DFT results

crystal & case & functional & average volume per atom [Å3/atom] & experiment \\
\hline
half-Heusler TiNiSi & external pressure of 5 GPa & PET-OMat-S (machine-learned potential) & 14.0 & TiNiSi (Pnma) at ambient pressure: volume = 13.19 Å³/atom (diffraction) \\